Computed values

- monoclinic TiSiN2O (space group Cc, monoclinic): DFT (PBEsol) (remark: doubtful) mean electron effective mass 3.73 electron masses
- trigonal MoWCrN3 (space group P3m1, trigonal): DFT (r2SCAN) (remark: doubtful: the cells may be in different spin or electronic states, so their differences needn't come from the stated change) density 10.82 g/cm³, mean distance to the nearest neighbour 2.114 Å, lattice constant a 2.829 Å, lattice constant c 8.271 Å
- HfZrS4, sheet, +2% biaxial strain in its plane: DFT-LDA hole mass (harmonic mean over directions) 0.239 m_e
- cubic Pd5Ni2Cu3B2 (space group F-43m, cubic): DFT (PBE) largest spin moment on one atom 0.230 μB
- trigonal In3Ga2AlN6 (space group P3m1, trigonal), uniaxial strain ∥ [0001]: -0.5%: revPBE+D3(BJ) computed band gap 0.25 eV
- HgZn2Sn3P6 (space group P-4m2), +1.5% biaxial strain in the (001) plane: PET-OMat-S (machine-learned potential) energy relative to the unstrained cell 2.984 meV/atom, mean in-plane stress, positive in tension 1.301 GPa
- monoclinic FeCo3Ge2O8 (space group C2/m, monoclinic): PBE+U net magnetic moment 0.07 μB per atom
- WC-type NbN, pressurized to 12 GPa: DFT (PBE) volume 10.6 Å³ per atom [experimental value: NbN (P-6m2) at ambient pressure: volume = 10.44 Å³/atom (diffraction)]
- orthorhombic ordered Cd0.5Zn0.5F2 (space group Cmmm, orthorhombic): SevenNet-0 (machine-learned potential) volume 14.1 Å³ per atom
- hexagonal AlN (space group P63/mmc, hexagonal), uniaxially strained by +1.5% along [11-20], zero transverse strain: PBEsol+D3 (remark: without LO-TO splitting) highest zone-center phonon frequency 792 cm⁻¹ [experimental value: AlN (F-43m): highest zone-centre phonon = 646 cm⁻¹ (film, infrared spectroscopic ellipsometry)]
- TiSiO4 (space group Cmmm), +1.5% biaxial strain in the (001) plane: PET-MAD-S 1.6 (machine-learned potential) volume 9.3 Å³ per atom
- LaPb2TaO6 (space group R3), R3 order with 59% unlike pairs: DFT (PBE) density 8.594 g/cm³, mean distance to the nearest neighbour 2.163 Å, lattice constant a 6.217 Å, lattice constant c 28.75 Å